Calculated properties

At the r2SCAN level, Pd9AgBi2 (space group P4/mmm) (at 6 GPa) shows a V/N of 16.0 Å3/atom.
According to rev-vdW-DF2, S (space group C2/c) has a V/N of 25.0 Å3/atom. Experiment gives S (Fddd) a volume of 25.76 Å³/atom (298 K, diffraction).